Simulation summary

According to DFT (PBEsol), monoclinic Mo3Nb2 [C2/m, monoclinic] has a volume of 16.1 A^3/atom.
According to r2SCAN meta-GGA, monoclinic Ga2S3 [Cc] (at 2 GPa) has a volume of 20.9 A^3/atom. In the lab, Ga2S3 (Cc) at ambient pressure shows a volume of 21.34 Å³/atom (294 K, diffraction).
According to PET-OMAD-S (machine-learned potential), KNbS3 [Amm2] has a volume of 23.0 A^3/atom.
According to DFT (PBEsol), rhombohedral Zr2FeLiO6 [R3, rhombohedral] has a volume of 11.4 A^3/atom.
According to DFT (PBEsol), tetragonal ZnAgSr2 [P4/mmm, tetragonal] has a volume of 28.3 A^3/atom.
At the DFT-LDA level, TaNbPdNi [P4mm] shows a volume of 14.7 A^3/atom.
According to BLYP, SrNi2Ga3 [P6/mmm] has a volume of 18.2 A^3/atom.
According to HSE06 hybrid DFT, orthorhombic HfSr2O4 [Pbam, orthorhombic] (under biaxial strain of -1.5% in the (001) plane) has a volume of 14.5 A^3/atom.
According to PET-OMAD-S (machine-learned potential), trigonal ordered Zn0.5Hg0.5Se0.5Te0.5 [P3m1, trigonal] (under biaxial strain of -1.5% in the (001) plane) has a volume of 27.8 A^3/atom.
At the MACE-MPA-0 (machine-learned potential) level, rhombohedral HfLaAs2 [R-3m, rhombohedral] shows a volume of 23.9 A^3/atom.
According to BEEF-vdW, CuAu-ordered InCuS2 (under biaxial strain of +1.5% in the (110) plane) has a volume of 22.5 A^3/atom. In experiments on unstrained InCuS2 (I-42d), the volume is 21.20 Å³/atom (diffraction).
According to HISS, hexagonal CdTi4C2P [P-6m2, hexagonal] has a volume of 13.5 A^3/atom.
According to DFT (PBEsol), triclinic RuLaBa2O6 [P-1, triclinic] (under biaxial strain of +0.5% in the (100) plane) (remark: not the ground state) has a volume of 15.4 A^3/atom. In the lab, unstrained RuLaBa2O6 (P-1) shows a volume of 15.59 Å³/atom (diffraction).
At the DFT (PBEsol) level, Ge3N4 [P31c] (+3.6% biaxial strain in the (11-20) plane) shows a volume of 13.0 A^3/atom.
According to PET-OMAD-S+D3(BJ) (machine-learned potential), tetragonal Al2InBN4 [P-42m, tetragonal] has a volume of 10.1 A^3/atom.
According to N12-SX, Ba2CdWO6 [I4/m] (at 2 GPa) has a volume of 14.6 A^3/atom.
At the DFT (PBEsol) level, Ti3Ta3C4Si2 [P3m1] shows a volume of 12.2 A^3/atom.
At the rigid-ion Morse (force field) level, rutile GeO2 [P42/mnm, tetragonal] (under biaxial strain of +1% in the (110) plane) shows a volume of 9.5 A^3/atom. Experiment gives unstrained GeO2 (P42/mnm) a volume of 9.21 Å³/atom (diffraction).
At the r2SCAN meta-GGA level, Cu2SnTe3 [Imm2] (at 1.5 GPa) shows a volume of 27.9 A^3/atom.
At the DFT (PBEsol) level, trigonal SnGeSi4 [P3m1, trigonal] shows a volume of 22.6 A^3/atom.
At the r2SCAN+rVV10 level, monoclinic SnZrHf2Se8 [C2/m, monoclinic] shows a volume of 25.8 A^3/atom.
According to DFT-LDA, zinc-blende Si0.5Ge0.5 [F-43m, cubic] (under biaxial strain of +2% in the (110) plane) has a volume of 21.8 A^3/atom.
According to DFT (PBEsol), orthorhombic NbTi3Si2 [Cmmm, orthorhombic] has a volume of 15.1 A^3/atom.
At the r2SCAN meta-GGA level, monoclinic Ni2Pt2Fe [C2/m, monoclinic] shows a volume of 13.1 A^3/atom.
At the PBEsol+D3(BJ) level, In4GaP2Sb3 [R3m] shows a volume of 28.6 A^3/atom.
At the HSE06 hybrid DFT level, rhombohedral ordered PbS0.25Se0.75 [R-3m, rhombohedral] shows a volume of 28.7 A^3/atom.
At the PET-OMAD-S (machine-learned potential) level, monoclinic Ca4PBiBr2 [P2/m, monoclinic] shows a volume of 28.9 A^3/atom.
According to r2SCAN meta-GGA, rhombohedral ordered Hg0.2Cd0.6Zn0.2Te [R3m, rhombohedral] has a volume of 33.9 A^3/atom.
According to DFT-LDA, tetragonal CuHfSc2 [P4/mmm, tetragonal] (-1% uniaxial deformation along [001]) has a volume of 18.5 A^3/atom.
According to DFT (PBEsol), trigonal WNbSi2C4 [P3m1, trigonal] has a volume of 11.7 A^3/atom.
At the N12 level, hexagonal ordered Zr2BTe0.5Se0.5 [P-6m2, hexagonal] shows a volume of 17.6 A^3/atom.
According to PET-OMat-S (machine-learned potential), orthorhombic ZnPbCd2STe3 [Amm2, orthorhombic] has a volume of 31.6 A^3/atom.